DFT results

## Y2RuZn2 (C2/m)
DFT (r2SCAN) results
volume: 21.0 Å³/atom

## Cs2RbAu3Bi2 (R-3m)
r²SCAN+rVV10 results
volume: 36.1 Å³/atom

## Ce4O4I3Br (P4mm)
r²SCAN+rVV10 results
volume: 24.5 Å³/atom

## La2Y5Sc2 (P-1)
DFT (r2SCAN) results
volume: 32.5 Å³/atom

## Fr2HCl (R-3m)
r²SCAN+rVV10 results
volume: 38.5 Å³/atom

## AcRhRuO6 (P312)
DFT (r2SCAN) results
volume: 13.9 Å³/atom

## C9H13N3O (P-1)
r²SCAN+rVV10 results
volume: 8.5 Å³/atom

## Cd2InBi5 (Cm)
r²SCAN+rVV10 results
volume: 29.6 Å³/atom

## Fr2RbAt3 (P-3m1)
r²SCAN+rVV10 results
volume: 59.4 Å³/atom

## MoC4O4F6 (P-1)
r²SCAN+U+rVV10 results
volume: 12.7 Å³/atom
experiment: volume 13.44 Å³/atom (173 K, diffraction)

## NpTa2N5 (Cmcm)
DFT (r2SCAN) results
volume: 13.8 Å³/atom

## WCoNi4 (C2/m)
DFT (r2SCAN) results
volume: 11.3 Å³/atom